Computed values

[SevenNet-l3i5 (machine-learned potential)] Cd4S3O [P-43m]: bulk modulus = 60 GPa
[PET-OMat-S (machine-learned potential)] NbWMoC3 [Amm2]: bulk modulus = 330 GPa
[GFN1-xTB (tight binding)] aluminum indium gallium arsenide AlInGaAs3 [P1, No. 1]: bulk modulus = 40 GPa
[MACE-MPA-0 (machine-learned potential)] Bi4O4TeSe [Cmmm, No. 65]: bulk modulus = 86 GPa
[PET-OMAD-S+D3(BJ) (machine-learned potential)] MoWSTe3 [Pmn21, No. 31]: bulk modulus = 68 GPa
[SevenNet-l3i5 (machine-learned potential)] Ge13Si [R3m]: bulk modulus = 64 GPa
[PET-OMat-S+D3(BJ) (machine-learned potential)] BiSbTeSe2 [R3m, No. 160]: bulk modulus = 33 GPa; vs measured: BiSbTeSe2 (alloy, R-3m): bulk modulus = 46.5 GPa (high-pressure X-ray diffraction)
[DFT-PBE] Li4Zn4As3P [P-43m]: bulk modulus = 56 GPa
[PET-OMat-S (machine-learned potential)] intermetallic Fe4Ni [I4/m, No. 87]: bulk modulus = 158 GPa; vs measured: Fe0.8Ni0.2 (alloy, ε (hcp), P63/mmc): bulk modulus = 171.8 GPa (high-pressure phase, extrapolated to zero pressure, diamond-anvil XRD)
[SevenNet-l3i5 (machine-learned potential)] Ga5InAs2PSb3 [Cm, No. 8]: bulk modulus = 45 GPa
[Stillinger-Weber (force field)] Zn6SSe5 [Cm]: bulk modulus = 70 GPa
[SevenNet-l3i5 (machine-learned potential)] scandium aluminum oxide ScAlO3 [R3c, No. 161]: bulk modulus = 185 GPa; vs measured: ScAlO3 (orthorhombic perovskite, Pnma): bulk modulus = 232 GPa (298 K)
[DFT-PBE] cubic ZrN: bulk modulus = 251 GPa; vs measured: bulk modulus = 248 GPa
[PET-OMat-S (machine-learned potential)] Cd5S3Te2 [I-4m2]: bulk modulus = 44 GPa
[rigid-ion Morse (force field)] Zn3MgSi4O12 [C2, No. 5]: bulk modulus = 87 GPa
[MACE-MPA-0 (machine-learned potential)] FeCo3 [Fm-3m]: bulk modulus = 196 GPa